An aluminum-for-zinc substitution in hexagonal ZnSe (under +2% of biaxial strain in the (0001) plane, 16.7% Al) was studied in PBEsol, where its calculated widest gap near the Fermi level equals 1.013 eV and its calculated gap between filled and empty levels equals 0.000 eV. As measured, undoped ZnSe (wurtzite, P63mc) has a band gap of 2.83 eV (300 K, direct). a (001)-oriented WMo2 surface (Fmmm) (20.0 Å film) was studied in EAM (force field), where its surface energy equals 2.1 J/m². Within revPBE, a (111)-oriented α-Li2O surface (21.4 Å film) (remark: doubtful: it includes the strain energy of another functional's geometry) is found to have a surface energy of 0.4 J/m². MgZnCl4 (P-1) was studied in PET-OMat-S+D3(BJ) (machine-learned potential), where its volume equals 22 Å³ per atom. AuCuSn2 (P-3m1) was studied in PBEsol, where its lowest optical phonon at the zone centre (negative if imaginary) equals 85.77 cm⁻¹. Within PBEsol+D3, zinc-blende GaAs (F-43m) is found to have a shear modulus (Hill average) of 41.92 GPa, a Young's modulus (Hill average) of 105.8 GPa, an elastic constant C11 of 112.2 GPa, an elastic constant C12 of 55.26 GPa, an elastic constant C44 of 54.32 GPa and a Poisson's ratio (Hill average) of 0.262. As measured, GaAs (F-43m) has a shear modulus of 47 GPa (polycrystal, 298 K), a Young's modulus of 117 GPa, a C11 of 119 GPa (zincblende, 300 K, recommended value), a C12 of 53.8 GPa (zincblende, 300 K, recommended value), a C44 of 59.4 GPa (zinc blende, 300 K) and a Poisson's ratio of 0.24. Neutral silicon on the cobalt site in B20 CoSi (P2_13) (32-atom cell, Co-rich) was studied in PBEsol, where its defect formation energy equals 5.0 eV. Within HSE06@PBE, the (010) surface of CaPbF4 (P21/m) (3.8 Å film) is found to have an electron affinity of 1.6 eV. Sn4PbS3Te2 (R3m) was studied in HSE06, where its calculated smallest direct gap equals 0.349 eV. A sheet of Bi2PV3C6 was studied in optB88-vdW (remark: doubtful: it includes the strain energy of another functional's geometry), where its energy of formation equals 0.7 eV per atom. TiTaSi4 (C2/m) was studied in PBEsol, where its energy of formation equals -0.5 eV per atom. Al substituting for Si (site 5 of 7) in Si7Ge (Cm) (7.14% Al) was studied in r²SCAN, where its lattice constant a equals 14.52 Å, its lattice constant b equals 3.862 Å, its lattice constant c equals 6.653 Å, its mean distance from the doped site to its 4 nearest neighbours equals 2.430 Å and its change in volume per atom equals 1.614 %. Within optB88-vdW, ZnCdO2 (P4/mmm) is found to have an elastic Debye temperature of 418.6 K. A sulfur-for-nitrogen substitution (site 2 of 4) in Nb4WCN4 (P3m1) (1 in 16) was studied in PBEsol, where its density of states within about 0.4 eV of the Fermi level equals 0.255 states/eV per atom. Within r²SCAN+SOC, a neutral Sb-on-Zn antisite (site 5 of 6) in Li2Zn2GaSb (Pm) (36-atom cell, from the pure elements) (remark: doubtful: it includes the strain energy of another functional's geometry) is found to have a defect formation energy of 0.6 eV. Hf4Ti2SiGeO16 (Pmmm) was studied in PBE, where its volume equals 11 Å³ per atom. a (11-20)-oriented SiC3 surface (R3m) (4.2 Å film) was studied in PBE+D3(BJ), where its calculated smallest direct gap equals 0.462 eV. Within PET-MAD-S 1.6 (machine-learned potential), Pt4S2SbSe5 (Cm) (close pair) (remark: doubtful: it includes the strain energy of another functional's geometry) is found to have an interaction energy of the pair (negative for attraction) of -0.251 eV. Within rVV10, a neutral silver vacancy defect in ReAg2Cl6 (R-3) (36-atom cell) (remark: not the ground state) is found to have a calculated widest gap near the Fermi level of 0.542 eV and a calculated gap between filled and empty levels of 0.000 eV. Within LDA, a (110)-oriented fcc Rh surface (13.4 Å film) (remark: doubtful: it includes the strain energy of another functional's geometry) is found to have a surface energy of 3.1 J/m². a (010)-oriented Mo3Al surface (Immm) (4.4 Å film) was studied in PW91, where its surface energy equals 2.4 J/m². Within optB88-vdW, a strontium-for-barium substitution in BaAlSi (P-6m2) (1 in 8) (remark: doubtful: it includes the strain energy of another functional's geometry) is found to have a substitution energy of 0.1 eV. Within r²SCAN+D3(BJ)-ATM, an aluminum-for-zinc substitution in Mg5Zn2O7 (C2/m) (1 in 6) (remark: doubtful: it includes the strain energy of another functional's geometry) is found to have a substitution energy of -0.7 eV. Re2C (P6_3/mmc) was studied in r²SCAN, where its lattice constant a equals 2.846 Å and its lattice constant c equals 9.844 Å. Experiment gives Re2C (P63/mmc) a = 2.842, c = 9.858 Å (powder XRD). A neutral Se vacancy (site 2 of 3) in In4Se3S (P3m1) (32-atom cell) was studied in HSE06@PBE, where its calculated widest gap near the Fermi level equals 0.813 eV and its calculated gap between filled and empty levels equals 0.813 eV. Neutral arsenic on the titanium site in Cu4TiP2As2 (P4/mmm) (36-atom cell) was studied in optB88-vdW, where its density of states within about 0.4 eV of the Fermi level equals 0.510 states/eV per atom. SnGe4Si7 (P1) was studied in r²SCAN, where its lattice constant a equals 3.961 Å, its lattice constant b equals 6.871 Å and its lattice constant c equals 10.48 Å. Within B3LYP, an aluminum-for-cadmium substitution in CdZnNbVO7 (P1) (1 in 4) (remark: doubtful) is found to have a calculated widest gap near the Fermi level of 2.546 eV. Within PET-MAD-S 1.6 (machine-learned potential), PtNiGe2 (P21/m) is found to have a volume of 15 Å³ per atom. A sheet of VSSe was studied in RPBE, where its density of states within about 0.4 eV of the Fermi level equals 0.567 states/eV per atom, its spin polarisation near the Fermi level equals 15.89 % and its largest spin moment on one atom equals 0.786 μB. a (001)-oriented CrB-type CaSi surface (5.8 Å film) was studied in PBE, where its density of states within about 0.2 eV of the Fermi level equals 1.091 states/eV per atom. Within PBEsol, CsO (Immm) is found to have a static permittivity of 8.